According to r²SCAN, Ti2CSn [R-3m] has an a of 3.175 Å, a unit cell dimension c of 20.74 Å, a crystal density of 6.229 g cm⁻³ and a mean nearest-neighbour distance of 2.348 Å. When Ti2CSn (P63/mmc) is measured, the density is 6.36 g/cm³.
At the r²SCAN level, Ag3Sb [Pmmn] shows an a of 4.885 Å, a lattice parameter b of 5.989 Å, a unit cell dimension c of 5.323 Å, a crystal density of 9.498 g cm⁻³ and a mean nearest-neighbour distance of 2.954 Å. Experiment gives it a = 4.85, b = 5.99, c = 5.24 Å (diffraction, on the paper's own axes). Experiment gives Ag3Sb (dyscrasite, Pmm2) a density of 9.74 g/cm³.
At the r²SCAN level, V4GaGeC2 [P-6m2] shows an a of 2.960 Å, a unit cell dimension c of 12.39 Å, a crystal density of 6.536 g cm⁻³ and a mean nearest-neighbour distance of 2.176 Å.
According to r²SCAN, ScAlCO [P63mc] (+1.6% uniaxial strain along [1-100]) has an a of 3.285 Å, a unit cell dimension c of 10.16 Å, a crystal density of 3.530 g cm⁻³, a mean nearest-neighbour distance of 1.951 Å, a smallest first-neighbour distance of carbon of 2.040 Å and a longest C–neighbour distance in the first coordination sphere of 2.059 Å.
According to r2SCAN+D3(BJ), C5P4 [R3c] has an a of 9.955 Å, a unit cell dimension c of 13.58 Å, a crystal density of 1.573 g cm⁻³, a mean nearest-neighbour distance of 1.509 Å, a smallest first-neighbour distance of phosphorus of 1.544 Å and a longest P–neighbour distance in the first coordination sphere of 1.544 Å.
According to r²SCAN, delafossite YCuO2 [R-3m] has an a of 3.533 Å, a unit cell dimension c of 17.00 Å, a crystal density of 5.001 g cm⁻³, a mean nearest-neighbour distance of 1.927 Å, a smallest first-neighbour distance of yttrium of 2.283 Å and a longest Y–neighbour distance in the first coordination sphere of 2.283 Å. Measurements on it find a = 3.533, c = 17.136 Å (delafossite).
According to PBEsol, CsYIn2Cl6 [R3] has an a of 7.776 Å, a unit cell dimension c of 19.96 Å, a crystal density of 3.165 g cm⁻³, a mean nearest-neighbour distance of 2.788 Å and a mean shortest distance from Cl to any other atom of 2.635 Å.
At the r²SCAN level, K5H3F2 [C2/m] shows an a of 12.87 Å, a lattice parameter b of 3.885 Å, a unit cell dimension c of 9.519 Å, a crystal density of 1.895 g cm⁻³, a mean nearest-neighbour distance of 2.709 Å and an angle β between the conventional lattice vectors a and c of 119.4 degrees.
At the r²SCAN level, Nb2Mo2CN3 [P2/m] shows an a of 5.104 Å, a lattice parameter b of 2.945 Å, a unit cell dimension c of 5.518 Å, a crystal density of 8.643 g cm⁻³, a mean nearest-neighbour distance of 2.178 Å and an angle β between the conventional lattice vectors a and c of 90.44 degrees.
According to r²SCAN, TiSnTe2Se2 [C2] has an a of 8.756 Å, a lattice parameter b of 11.00 Å, a unit cell dimension c of 6.190 Å, a crystal density of 4.655 g cm⁻³, a mean nearest-neighbour distance of 2.503 Å and a mean Te–neighbor distance (2 nearest neighbors) of 2.692 Å.
According to r²SCAN, Hg5SSeTe3 [R3m] (-1% uniaxial strain along [0001]) has an a of 4.521 Å, a unit cell dimension c of 54.63 Å, a crystal density of 7.710 g cm⁻³, a mean nearest-neighbour distance of 2.707 Å, a smallest first-neighbour distance of sulfur of 2.553 Å and a longest S–neighbour distance in the first coordination sphere of 2.689 Å.
At the r²SCAN level, Sr3SSe2 [P-3m1] (at 0.5 GPa) shows an a of 4.365 Å, a unit cell dimension c of 10.70 Å, a crystal density of 4.258 g cm⁻³, a mean nearest-neighbour distance of 3.077 Å, a smallest first-neighbour distance of sulfur of 3.043 Å and a longest S–neighbour distance in the first coordination sphere of 3.043 Å.
According to r²SCAN, Fr2LuAgBr6 [Fm-3m] has an a of 11.22 Å, a crystal density of 5.682 g cm⁻³, a mean nearest-neighbour distance of 2.999 Å and a mean Br–neighbor distance (2 nearest neighbors) of 2.805 Å.
According to r²SCAN, LaLuV2O8 [I-4m2] has an a of 7.247 Å, a unit cell dimension c of 6.376 Å, a crystal density of 5.392 g cm⁻³, a mean nearest-neighbour distance of 1.819 Å, a smallest first-neighbour distance of lanthanum of 2.396 Å and a longest La–neighbour distance in the first coordination sphere of 2.539 Å.
According to HSE06, Ba4SiGeO8 [Pmn21] (under an applied pressure of 4 GPa) has an a of 5.770 Å, a lattice parameter b of 7.458 Å, a unit cell dimension c of 10.21 Å, a crystal density of 5.879 g cm⁻³, a mean nearest-neighbour distance of 1.947 Å and a smallest first-neighbour distance of germanium of 1.734 Å.
According to HSE06, CdHg2ZnTe4 [P-4m2] (+1% biaxial strain in the (110) plane) has an a of 4.557 Å, a unit cell dimension c of 13.07 Å, a crystal density of 6.667 g cm⁻³, a mean nearest-neighbour distance of 2.787 Å, a smallest first-neighbour distance of zinc of 2.703 Å and a longest Zn–neighbour distance in the first coordination sphere of 2.703 Å.
At the r²SCAN level, monoclinic Cu2SiS3 ((001) in-plane biaxial strain of +1.5%) shows an a of 6.402 Å, a lattice parameter b of 11.27 Å, a unit cell dimension c of 6.244 Å, a crystal density of 3.914 g cm⁻³, a mean nearest-neighbour distance of 2.190 Å and a smallest first-neighbour distance of silicon of 2.108 Å. Experimentally, Cu2SiS3 (low-temperature form, Cc) has a = 5.29, c = 10.156 Å (298 K, on the paper's own axes). Experimentally, unstrained Cu2SiS3 (low-temperature, Cc) has a density of 3.63 g/cm³.
At the r²SCAN level, Sc2InGaN4 [P3m1] (-0.8% axial strain in the [0001] direction) shows an a of 3.474 Å, a unit cell dimension c of 10.68 Å, a crystal density of 4.916 g cm⁻³, a mean nearest-neighbour distance of 2.054 Å, a smallest first-neighbour distance of indium of 2.130 Å and a longest In–neighbour distance in the first coordination sphere of 2.211 Å.
According to r²SCAN, In5GaS8 [I-4] (under an applied pressure of 4 GPa) has an a of 8.834 Å, a unit cell dimension c of 7.665 Å, a crystal density of 4.999 g cm⁻³, a mean nearest-neighbour distance of 2.467 Å, a smallest first-neighbour distance of indium of 2.504 Å and a longest In–neighbour distance in the first coordination sphere of 2.839 Å.
According to HSE06+D3, Bi2Se2IBr [Pm] (+2.4% axial strain in the [001] direction) has an a of 6.558 Å, a lattice parameter b of 4.185 Å, a unit cell dimension c of 7.617 Å, a crystal density of 6.218 g cm⁻³, a mean nearest-neighbour distance of 2.893 Å and a smallest first-neighbour distance of iodine of 3.225 Å.
At the r²SCAN level, Mg4SnSe2Te3 [R3m] (+1% biaxial strain in the (0001) plane) shows an a of 4.170 Å, a unit cell dimension c of 50.92 Å, a crystal density of 4.917 g cm⁻³, a mean nearest-neighbour distance of 2.917 Å, a smallest first-neighbour distance of tellurium of 2.946 Å and a longest Te–neighbour distance in the first coordination sphere of 3.144 Å.
According to r²SCAN, HfRuCuSi2 [I-4m2] ((001) in-plane biaxial strain of +0.75%) has an a of 3.773 Å, a unit cell dimension c of 10.27 Å, a crystal density of 9.073 g cm⁻³, a mean nearest-neighbour distance of 2.442 Å, a smallest first-neighbour distance of hafnium of 2.904 Å and a longest Hf–neighbour distance in the first coordination sphere of 3.185 Å.
According to r²SCAN, ZnMoO4 [P21/c] has an a of 6.011 Å, a lattice parameter b of 10.24 Å, a mean nearest-neighbour distance of 1.785 Å, an angle β between the conventional lattice vectors a and c of 120.4 degrees, a smallest first-neighbour distance of molybdenum of 1.760 Å and a longest Mo–neighbour distance in the first coordination sphere of 1.761 Å.
At the r²SCAN level, Ga3PAs2 [P3m1] (+1% axial strain in the [0001] direction) shows an a of 3.948 Å, a unit cell dimension c of 9.789 Å, a crystal density of 4.900 g cm⁻³, a mean nearest-neighbour distance of 2.410 Å, a smallest first-neighbour distance of arsenic of 2.435 Å and a longest As–neighbour distance in the first coordination sphere of 2.469 Å.